According to AM05, SrSiP (R3) has a volume of 22.9 Å³/atom.
At the PET-OMAD-S (machine-learned potential) level, CoNiAl2 (P4/mmm) (at 1.5 GPa) (remark: without LO-TO splitting) shows a top optical phonon of 379 cm-1.
According to r2SCAN meta-GGA, beta-Si3N4 (remark: doubtful: it includes the strain energy of another functional's geometry) has an energy relative to the P31c structure of -3.30 meV/atom.
According to DFT (PBE), InAlAsSb (R3m, No. 160) (lattice parameters set to GaAlAsSb values) has a mean distance to the nearest neighbour of 2.507 Å and a mean distance from the In site to its 4 nearest neighbours of 2.643 Å.
At the PBE+U level, Li2Cu3MnF8 (R-3m) shows an energy of formation of -2.24 eV/atom.
According to PW91, rhombohedral perovskite KNbO3 (at 6 gigapascals) has a volume of 12.8 Å³/atom. Experimentally, KNbO3 (P4mm) at ambient pressure has a volume of 12.98 Å³/atom (diffraction).
According to PET-MAD-S 1.6 (machine-learned potential), TaTiGeSi3 (C2) has a shear modulus (Hill average) of 117.3 GPa and a Young's modulus (Hill average) of 278.1 GPa.
At the DFT (PBEsol) level, ZrVN2 (P4/mmm, No. 123) shows an energy of formation of -1.44 eV/atom.
According to SevenNet-l3i5 (machine-learned potential), Co2PdNi2 (R-3m, No. 166) has an energy of formation of 0.10 eV/atom.
At the GFN1-xTB (tight binding) level, ZrMo2ReS8 (P3m1) (+1.2% biaxial strain in the (0001) plane) (remark: doubtful: it relaxed to a cell whose proportions differ from the given one's by over 8%) shows a density of states within about 0.4 eV of the Fermi level of 0.266 states/eV per atom, an energy relative to the unstrained cell of 3.010 meV/atom and a mean in-plane stress, positive in tension of 2.158 GPa.
According to r2SCAN meta-GGA, CaHgF4 (Cmmm, No. 65) (remark: doubtful: it includes the strain energy of another functional's geometry) has an energy of formation of -2.86 eV/atom.
At the PBEsol+U level, BaPbTi2O6 (Amm2, No. 38) shows a mean electron mass of 0.80 m_e.
According to DFT (PBEsol), GaAl2Sb3 (P3m1, No. 156) (under biaxial strain of +1.6% in the (10-10) plane) has a computed band gap of 0.31 eV.
At the DFT (PBEsol) level, MnCoPt2 (Pmmm, No. 47) (under uniaxial strain of -1.2% in the [100] direction) shows a lattice constant a of 2.668 Å, a lattice constant b of 3.683 Å, a lattice constant c of 5.390 Å, a density of 15.80 g/cm³, a mean distance to the nearest neighbour of 2.638 Å and a shortest distance from Co to its first shell of neighbours of 2.633 Å.
At the DFT (PBEsol) level, InGaSe3 (P6_3/mmc, No. 194) shows a bulk modulus of 63 GPa.
At the HSE06 hybrid DFT level, Ag2CuClBr2 (P3m1, No. 156) shows a computed smallest direct gap of 1.784 eV.